Calculated properties

## trigonal BaSi2 (11-20) surface (space group No. 164), thickness t = 6.1 Å
RPBE+D3 results
electron work function: 3.1 eV

## cubic Ag2O (space group Pn-3m), (111) surface, 8.1 Å film
r2SCAN results
calculated minimum vertical band gap: 0.723 eV
experimental value: bulk Ag2O (Pn-3m): band gap 1.4 eV

## Ta3Nb3C2N (space group No. 143), sulfur substitutional on carbon (site 2 of 2), 25% S doping
r2SCAN results
average DOS within approximately ±0.4 eV of the Fermi level: 0.352 states/eV per atom

## CuAl7 (11-20) surface (space group No. 166), thickness t = 7.1 Å
PBE results
surface energy: 1.0 J/m²

## La2CoNi7Zn2 (space group No. 187)
PBE results
remark: doubtful: it includes the strain energy of another functional's geometry
formation energy per atom: -0.3 eV per atom

## half-Heusler ScAuSn (110) surface (space group No. 216), thickness t = 9.1 Å
PBEsol results
electron work function: 4.1 eV

## NiSi, (001)-cut slab, about 8 Å thick, with aluminum in place of the outermost silicon
WC results
electron work function: 4.0 eV

## Ba4ZrO6 (space group No. 167)
PBEsol results
volumetric mass density: 6.167 g/cm³
average nearest-neighbour interatomic distance: 2.358 Å
lattice parameter a: 10.34 Å
unit cell dimension c: 12.86 Å
mean separation ⟨d⟩ between zirconium and its 6 closest neighbors: 2.130 Å

## Si2GeO6 (space group No. 5), neutral interstitial silicon, 36 atoms per supercell
PBEsol results
calculated widest gap in the density of states around EF: 2.154 eV
calculated energy separation between the highest filled and lowest empty states: 1.813 eV

## TiTaGe2 (space group No. 38)
LDA results
remark: without LO-TO splitting
highest Γ-point phonon frequency: 320 cm^-1

## Mg4CdO5 (space group No. 87)
PBE results
lattice parameter a: 6.926 Å
unit cell dimension c: 4.388 Å

## CdSiAs2, (11-20)-cut slab, thickness ≈ 8 Å, indices referred to the ordered cell, Bi substituted for the outermost As
HSEsol results
ionisation energy: 4.8 eV

## Ru2GaAl (110) surface (space group No. 123), thickness t = 6.3 Å
PBEsol results
average DOS within approximately ±0.2 eV of the Fermi level: 0.998 states/eV per atom

## MoSeTe (space group P-3m1), sheet, 1 layer
HSE06@PBE results
remark: doubtful
conduction band minimum below the vacuum level: 3.8 eV

## CdZn2O3 (space group R3)
MACE-MPA-0 (machine-learned potential) results
formation energy per atom: -1.4 eV per atom

## NbWMoSi6 (space group Fmm2), (100) surface, 4.6 Å film
PBEsol results
electron work function: 4.3 eV

## MgCd2Zn3O6 (space group No. 156), aluminum substitutional on zinc (site 3 of 3), 16.7% Al doping
PBE results
remark: doubtful
total magnetization of the cell: 0.100 μ_B
maximum local spin moment: 0.018 μ_B

## Mg2SnSiN4 (space group No. 82), neutral vacant silicon site, 32 atoms per supercell
PBE results
remark: doubtful
maximum local spin moment: 0.560 μ_B

## TiGe2O6 (space group C2), (001) surface, 17.6 Å film
r2SCAN+rVV10 results
ionisation energy: 8.5 eV

## Hf3TiN4 (space group I4/mmm), neutral C interstitial, 32-atom cell, from the pure elements
SCAN results
remark: doubtful: it includes the strain energy of another functional's geometry
defect formation energy: 3.9 eV

## BiSb3Te6 (space group No. 8), neutral vacant antimony site (site 3 of 3), 30 atoms per supercell
r2SCAN+D3(BJ) results
average DOS within approximately ±0.4 eV of the Fermi level: 0.201 states/eV per atom

## HfS3 (space group No. 11), two-dimensional structure, 1-layer
HSE06@PBE results
calculated bandgap energy: 2.0 eV
experimental value: bulk HfS3 (P21/m): band gap 1.95 eV

## Mo2Re (space group No. 69)
PET-OMat-S (machine-learned potential) results
min. optical phonon freq. at Γ (imag. as negative): 95.73 cm^-1

## IrGe (001) surface (space group No. 62), thickness t = 12.5 Å
MACE-MPA-0 (machine-learned potential) results
surface energy: 1.3 J/m²

## HfZrTi4N6 (100) surface (space group No. 12), thickness t = 13.8 Å
r2SCAN results
electron work function: 3.2 eV

## α-LiAlO2, neutral vacant aluminum site, 64 atoms per supercell
HSEsol results
calculated widest gap in the density of states around EF: 6.909 eV
calculated energy separation between the highest filled and lowest empty states: 0.491 eV
total magnetization of the cell: 3 μ_B
maximum local spin moment: 0.394 μ_B

## GeSi4C5 (space group No. 8), nitrogen substitutional on carbon (site 4 of 5), 1 of 15 replaced
PBE results
calculated widest gap in the density of states around EF: 1.468 eV
calculated energy separation between the highest filled and lowest empty states: 0.000 eV

## Ga4AlN4P (space group No. 160), neutral vacant gallium site (site 1 of 4), 30-atom supercell, referenced to the pure elements
PBEsol results
defect formation energy: -0.2 eV

## BeFeNiSi, (110)-cut slab, about 8 Å thick, with zinc in place of the outermost beryllium
PBEsol results
remark: doubtful
magnetic moment: 0.1 μB/atom

## CoNiGeSi (010) surface (space group No. 11), thickness t = 4.9 Å
PBEsol results
average DOS within approximately ±0.2 eV of the Fermi level: 0.637 states/eV per atom

## FeSi-type RuSi (space group P213), neutral Si-on-Ru antisite, 32-atom cell
PBEsol results
mean radial shift ⟨Δr⟩ of the defect's first neighbours (negative if inward): -0.002 Å
maximum displacement of a host atom from its unrelaxed position: 0.190 Å

## bcc Fe (001) surface (space group No. 229), thickness t = 5.7 Å
PBE results
magnetic moment: 2.7 μB/atom